Simulation summary

Cu3S2Se (space group P-6m2), +1.2% [0001] uniaxial strain / GGA-PBEsol / cell volume per atom: 17.3 A^3/atom
AlNi (space group R-3m), biaxially strained by +1.5% in the (0001) plane / GGA-PBEsol / cell volume per atom: 12.5 A^3/atom; vs experimental value: unstrained AlNi (Pm-3m): volume 11.96 Å³/atom (diffraction)
InGaAlP3 (space group Imm2) / GGA-PBE / average electron effective mass: 0.12 m0
W4MoN5 (space group Cm), P = 8 GPa / GGA-PBE / calculated band gap: 0.00 eV